When Ba4Bi3 in I-43d is calculated with r²SCAN+rVV10, the E_form is -1.17 eV/atom. We ran r2SCAN meta-GGA on PtCuBe2 in P4/mmm and found that its E_form is -0.44 eV/atom. We ran an estimate of Ce³⁺'s light (r²SCAN+U ΔSCF and a learned potential's force constants) on Li2SrO2 in P-3m1 and found that its estimated Ce³⁺ Stokes shift is 0.32 eV and its est. emission FWHM per band (Ce³⁺ doublet, 300 K) is 232 meV. We ran HSE06, as a correction to r²SCAN+rVV10 on a TlGaO2(OH)2(010) slab in Pmn2_1 and found that its ionization energy (HSE06) is 8.06 eV and its HSE06 electron affinity of the most stable surface is 5.61 eV. We ran r2SCAN meta-GGA on a ZnBeGaPN4(010) slab in Pc and found that its ionization potential is 5.72 eV. We ran HSE06 hybrid DFT on MgZnTaN3 in Cc and found that its calculated E_gap is 4.00 eV. When zirconium diantimonide (ZrSb2) in P4/nmm is calculated with r²SCAN+rVV10, the E_form is -0.47 eV/atom. We ran r2SCAN meta-GGA on the (0001) surface of Hf15Pb6C10 in P-3m1 and found that its adsorption energy of intact H2O (r²SCAN) is -0.10 eV. We ran HSE06+D3 on BaAgCuTe2 in P3m1 and found that its total magnetic moment per atom is 0.00 μ_B/atom. We ran DFT-LDA on ScCu4Ga in F-43m and found that its E_form is -0.29 eV/atom. When LuYCl6 in R-3 is calculated with HSE06 hybrid DFT, the calculated min. direct gap is 6.26 eV. When an AgAl2(111) slab in Fm-3m is calculated with r2SCAN meta-GGA, the surface energy per unit area is 1.09 J/m2. We ran r2SCAN meta-GGA on Ta36TlSi17C18 in P-6m2 and found that its calculated E_gap is 0.00 eV. When a Ga2AlN3(010) slab in Imm2 is calculated with r2SCAN meta-GGA, the ionization potential is 6.04 eV. When HgZnSeS in R3m is calculated with HSE06+D3, the E_form is -0.55 eV/atom. We ran r²SCAN+U+rVV10 on NaNi2GaO6 in Pmm2 and found that its shear modulus is 34 GPa and its Young modulus is 88 GPa. When the (210) surface of YHfTaO6 in Pna21 (against: SiC) is calculated with HSE06, as a correction to r²SCAN (remark: about 0.8 eV more on a face of like energy), the ionization energy (HSE06) is 7.42 eV and the HSE06 electron affinity is 1.37 eV. When NaCa3GeSe3 in P-42m is calculated with r2SCAN meta-GGA, the B0 is 40 GPa. When KLiBa2Th4CO3F12 in Cmmm is calculated with r²SCAN+rVV10, the B0 is 97 GPa. When MgScReN4 in P4_122 is calculated with r2SCAN meta-GGA, the shear modulus is 103 GPa and the Young modulus is 259 GPa. We ran r²SCAN with independent particles and HSE06's gap, where absorption reaches 1 per μm on RbAgZrSeS2 in P2_1/m (gap: HSE06, wavelength: 589, thickness: 500) (remark: by direct transitions alone, 0.91 eV above the indirect gap) and found that its photon energy at which the absorption coefficient reaches 1 μm⁻¹ is 2.05 eV. We ran r²SCAN (on a learned potential's structures, which DFT didn't relax again where its forces were small, with any size correction from that potential's own relaxations) on K2NaSbO4 in P2/c (ion: O, by: vacancy, directions: 1) and found that its O vacancy migration barrier along the lowest-energy path is 0.45 eV. We ran r²SCAN, from the elastic constants on LiCaLaWO6 in Pc and found that its longitudinal elastic wave velocity of the polycrystalline aggregate is 5.19 km s⁻¹, its shear-wave speed in the polycrystal is 2.88 km s⁻¹ and its ΘD (elastic) is 411 K. We ran r²SCAN+rVV10 on the (100) surface of Mg2GeTe4 in Fd-3m and found that its surface energy per unit area is 0.29 J/m2.